NbNiAs2 (Pnma): calculated and measured properties

Volume
- experiment: 15.42 Å³/atom (diffraction)
- calculated, r²SCAN+rVV10: 15.3 Å³/atom
- calculated, GGA-PBE: 15.66 Å³/atom
- calculated, r²SCAN: 15.44 Å³/atom